Formula	Space group	Case	Functional	Remark	Result	expt.
nickel monoaluminide	-	thin film exposing the (110) face, ca. 12 Å thick, outermost aluminum exchanged for silicon	WC	-	calculated energy gap 0.00 eV	-
rhombohedral Sb2 Se1 Te2	R3m, rhombohedral	two-dimensional crystal, 3 ML	PBEsol+D3(BJ)	doubtful	IP 4.33 eV	-
MnV	Pm-3m	-	PBEsol	-	a-axis lattice constant 2.837 Å; density 7.698 g/cm3; average nearest-neighbor distance 2.457 Å; shortest interatomic distance 2.457 Å	a = 2.9 Å (diffraction)
trigonal ordered WSe₁.₅Te₀.₅	P3m1, trigonal	Bi at the Te position, 1 of 4 replaced	PBEsol	doubtful: the moment doesn't fit the electron count, so bands are partly filled on this k-mesh	net μ_spin per cell 0.643 μB; max. atomic spin moment ms 0.139 μB	-